DFT results

Formula, Symmetry, measured, Functional, Volume per atom [A^3/atom]
Sc₂SnP, P6₃/mmc, -, DFT-r2SCAN, 21.7
β-silver metavanadate, Cm, AgVO3 (C2/c): volume = 14.08 Å³/atom (diffraction), r2SCAN+rVV10, 12.2
L10-ordered MnGa, -, -, DFT-r2SCAN, 14.2
TlSnSe₃, P1̄, -, r2SCAN+rVV10, 29.2
TlAcO₃, P2₁/m, -, DFT-HSE06, 19.3
Y₄Pd₃Ga, Pmm2, -, DFT-r2SCAN, 22.7
Ba₃CdNb₂O₉ (barium cadmium niobate), P3̄m1, -, DFT-r2SCAN, 14.6
Ba₃Pd₆Pb₅, Immm, -, DFT-r2SCAN, 25.4